DFT-PBEsol run on vacancy-ordered double perovskite Cs2TiCl6, at 1.5 GPa finished: calculated band gap = 2.18 eV; vs observed: Cs2TiCl6 (Fm-3m): optical gap 2.54 eV (film, optical absorption onset)
DFT-PBE run on Li2AgIn (F-43m, no. 216) finished: calculated band gap = 0.00 eV
BLYP run on BaLaSn2O6 (R32, no. 155), at 3 GPa finished: calculated band gap = 0.00 eV
rSCAN run on TiCrP (P-62m, no. 189), at 15 GPa finished: calculated band gap = 0.00 eV
HSE06@PBE run on ZrSi2O6 (C222, no. 21), at 4.5 GPa finished: calculated band gap = 6.83 eV
DFT-HSE06 run on Ga4PAsSb2 (Cm) finished: calculated band gap = 1.05 eV
DFT-PBEsol run on B6N5P (Cm) finished: calculated band gap = 1.04 eV
HSE06@PBE run on CdHgZnSe3 (Cm) finished: calculated band gap = 0.95 eV
DFT-r2SCAN run on HfRuSi (F-43m), at 16 GPa finished: calculated band gap = 0.00 eV
DFT-HSE06 run on B3PAsSb (Cm) finished: calculated band gap = 1.27 eV
r2SCAN+rVV10 run on Ga4Se3S (P3m1), -4.5% biaxial strain in the (0001) plane finished: calculated band gap = 1.92 eV
HSE06@PBE run on HfZr3S8 (P-4m2, no. 115), at 1.5 GPa finished: calculated band gap = 1.72 eV
RPBE run on GaGeSbTe4 (I-4m2, no. 119) finished: calculated band gap = 0.00 eV
revPBE run on HfTaW (Imma, no. 74) finished: calculated band gap = 0.00 eV
PBE0@PBE run on alpha-Si3N4 finished: calculated band gap = 6.80 eV; vs observed: optical gap 5.6 eV (powder, diffuse reflectance edge)
WC run on Ba2SnTiO6 (P4/mmm, no. 123), at 16 GPa finished: calculated band gap = 1.97 eV
r2SCAN+rVV10+SOC run on Nb2Zr3N5 (R-3m, no. 166), on the lattice of Hf2Zr3N5 finished: calculated band gap = 0.00 eV
DFT-PBEsol run on Sc4InN5 (C2/m), -0.5% uniaxial strain along [010] finished: calculated band gap = 0.67 eV
GW (G0W0 from PBE) run on InAlPSb (Pmm2, no. 25), -0.75% biaxial strain in the (010) plane finished: calculated band gap = 0.68 eV
DFT-PBE run on In2GaP3 (P3m1, no. 156), +1% biaxial strain in the (0001) plane finished: calculated band gap = 0.38 eV
DFT-HSE06 run on SrGeSb (R3, no. 146) finished: calculated band gap = 0.00 eV
LAK run on CaCu2Si2 (I4/mmm, no. 139), at 8 GPa finished: calculated band gap = 0.00 eV
PBE0 run on Ga2AlAs3 (P3m1) finished: calculated band gap = 2.12 eV
GFN1-xTB (tight binding) run on 2H-SiC (P63mc), +0.75% biaxial strain in the (10-10) plane finished: calculated band gap = 2.64 eV; vs observed: unstrained SiC (2H, P63mc): band gap 3.3 eV
DFT (LDA) run on cubic perovskite CsCdBr3 finished: calculated band gap = 0.57 eV; vs observed: CsCdBr3 (P63/mmc): optical gap 4.1 eV (experimental value quoted from earlier work)
DFT-PBE run on Sc2InN3 (Immm), at 6 GPa finished: calculated band gap = 1.14 eV
DFT-r2SCAN run on Ge2Al2O5 (P-3m1, no. 164), on the lattice of Ge2Ga2O5 finished: calculated band gap = 0.61 eV
DFT (LDA) run on Pb2ZnSeTe2 (P3m1, no. 156), at 1.5 GPa finished: calculated band gap = 0.00 eV
WC run on Mg4Bi2Se (P4/mmm, no. 123) finished: calculated band gap = 0.00 eV
GW (G0W0 from PBEsol) run on ZrTiO4 (I-4m2, no. 119), +2% biaxial strain in the (001) plane finished: calculated band gap = 3.75 eV; vs observed: unstrained ZrTiO4 (alloy, Pbcn): band gap 3.65 eV (diffuse reflectance at room temperature)
AM05 run on FeTeSe (Pmn21, no. 31), -0.75% uniaxial strain along [010] finished: calculated band gap = 0.25 eV
HSE06@PBE run on In4AlP5 (Imm2, no. 44), at 2 GPa finished: calculated band gap = 1.73 eV; vs observed: Al0.2In0.8P (P63mc): band gap 1.8 eV (nanostructure, 300 K, broad cathodoluminescence peak assigned to the shell)